First-principles data

[TM] Mg5Ti3 [Pmmm, orthorhombic], in the unit cell of Ti3In5: theoretical energy band gap = 0.00 eV
[rev-vdW-DF2] ordered Ba1.5Ca0.5IrAgN [Fmmm, orthorhombic] (remark: doubtful: it includes the strain energy of another functional's geometry): ΔH_mix relative to Ba2IrAgN (P4/mmm) and Ca2IrAgN (P4/mmm) = 42.36 meV/atom
[PET-OMat-S+D3(BJ) (machine-learned potential)] ordered Cd0.8Zn0.2S0.6Se0.4 [Imm2, orthorhombic]: heat of formation = -0.65 eV/atom
[DFT (LDA)] iridium monoboride [Cmcm, orthorhombic]: average DOS within approximately ±0.2 eV of the Fermi level = 0.197 states/eV per atom, ⟨v_F⟩ = 5.919 10⁵ m/s
[DFT-HSE06] ordered Cd0.2Zn0.8S0.8Te0.2 [R3m, rhombohedral]: heat of formation = -0.81 eV/atom
[BLYP] D1a Ni4W: V/N = 12.3 Å³ per atom [observed: volume = 11.67 Å³/atom (diffraction)]
[DFT-PBEsol] AlGeP [R3m, rhombohedral]: V/N = 21.3 Å³ per atom
[DFT-HSE06] Ni2BaP2 [I4/mmm, tetragonal] (remark: doubtful: it relaxed to a cell whose proportions differ from the given one's by over 8%; without LO-TO splitting): highest Γ-point phonon frequency = 338 cm^-1
[HISS+SOC] Na3H2At [I4/mmm], -2% biaxial strain in the (001) plane: theoretical minimum direct energy gap = 4.492 eV
[PBE0-1/3] GaAlSSe2 [Cc]: theoretical energy band gap = 4.57 eV
[DFT-PBEsol] TiRu2RhAl2 [Cmmm], +2.4% uniaxial strain along [010]: average DOS within approximately ±0.2 eV of the Fermi level = 0.410 states/eV per atom, E_strain = 6.832 meV/atom, uniaxial stress (+ tensile, − compressive) = 6.721 GPa
[DFT-PBEsol] Bi2Mg2O7 [C2/m, monoclinic]: K_0 = 81 GPa